barium tetrafluoroberyllate (BaBeF$_{4}$) (#62) by r2SCAN meta-GGA -> volume 13.7 Å³ per atom; vs measured: volume = 13.59 Å³/atom (diffraction)
AlCuTeS (#9) by HSE06 hybrid DFT -> volume 22.8 Å³ per atom
Sn$_{2}$Pd$_{3}$Sb (#63) by r2SCAN+rVV10 -> volume 20.0 Å³ per atom
barium manganese fluoride (BaMnF$_{4}$) (#36) by r2SCAN+U -> volume 15.9 Å³ per atom; vs measured: volume = 15.93 Å³/atom (255 K, diffraction)
Ru$_{2}$Y$_{5}$ (#15) by r2SCAN meta-GGA -> volume 26.1 Å³ per atom
NaInSe2 (I-42d) by r2SCAN+rVV10 -> volume 29.4 Å³ per atom; vs measured: NaInSe2 (R-3m): volume = 23.79 Å³/atom (diffraction)
hafnium nitride (HfN) (#194) by revTPSS -> volume 11.6 Å³ per atom; vs measured: HfN (Fm-3m): volume = 11.53 Å³/atom (diffraction)
Zr$_{27}$AsTe$_{26}$ (#187) by r2SCAN meta-GGA -> volume 24.1 Å³ per atom
Y4Te3 (Cmmm) by r2SCAN meta-GGA -> volume 31.1 Å³ per atom
PbCuF4 (I4/mcm) by GGA-PBEsol -> volume 14.6 Å³ per atom
VW2B4 (Immm) by r2SCAN meta-GGA -> volume 9.3 Å³ per atom
Rh$_{4}$GeSb$_{3}$ (#6) by r2SCAN+rVV10 -> volume 17.6 Å³ per atom
Au$_{5}$Ca (#216) by r2SCAN meta-GGA -> volume 19.7 Å³ per atom
Be8Cd7PbGe16P32 (I-4) by r2SCANh -> volume 20.0 Å³ per atom
MgCs$_{6}$O$_{4}$ (#186) by r2SCAN+rVV10 -> volume 24.9 Å³ per atom
ZrKS$_{2}$ (#166) by r2SCAN meta-GGA -> volume 22.5 Å³ per atom
Sn$_{2}$Ru$_{3}$Nb$_{2}$ (#160) by r2SCAN meta-GGA -> volume 17.5 Å³ per atom
seleninyl fluoride (SeOF$_{2}$) (#4) by r2SCAN+rVV10 -> volume 13.5 Å³ per atom; vs measured: SeOF2 (Pca21): volume = 16.44 Å³/atom (diffraction)
Al$_{2}$InN$_{3}$ (#186) by r2SCAN+rVV10 -> volume 12.0 Å³ per atom
Sr$_{7}$Ag$_{8}$CdAs$_{8}$O$_{32}$ (#8) by HSE06 hybrid DFT -> volume 15.1 Å³ per atom
Hf$_{6}$Sr$_{24}$O$_{35}$Te (#1) by r2SCAN meta-GGA -> volume 16.2 Å³ per atom
Ga$_{2}$Sb$_{2}$Te$_{5}$ (#12) by rev-vdW-DF2 -> volume 29.8 Å³ per atom
Cu₆TaNbTe₈ (P4̄m2) by r2SCAN meta-GGA -> volume 26.5 Å³ per atom
NbScSb (#139) by r2SCAN meta-GGA -> volume 21.2 Å³ per atom
Sn$_{4}$Ga$_{7}$Mg$_{4}$BiN$_{16}$ (#82) by r2SCANh -> volume 13.0 Å³ per atom
ZnSb$_{4}$N$_{6}$H$_{18}$S$_{7}$ (#2) by r2SCAN+D4 -> volume 13.9 Å³ per atom
CeB$_{2}$C (#166) by r2SCAN meta-GGA -> volume 11.9 Å³ per atom; vs measured: volume = 11.85 Å³/atom (diffraction)
CaTa2O4 (Pbcm) by HSE06 hybrid DFT -> volume 12.5 Å³ per atom
ReK$_{3}$N$_{3}$ (#14) by r2SCAN meta-GGA -> volume 19.6 Å³ per atom
Hg2SiO4 (Pbcn) by r2SCAN+D4 -> volume 14.7 Å³ per atom
LaSc$_{3}$Nb$_{4}$P$_{8}$O$_{48}$S$_{4}$ (#1) by r2SCANh -> volume 14.6 Å³ per atom
GaLiRb$_{2}$F$_{6}$ (#225) by r2SCAN meta-GGA -> volume 13.6 Å³ per atom; vs measured: GaLiRb2F6 (R-3m): volume = 14.17 Å³/atom (diffraction)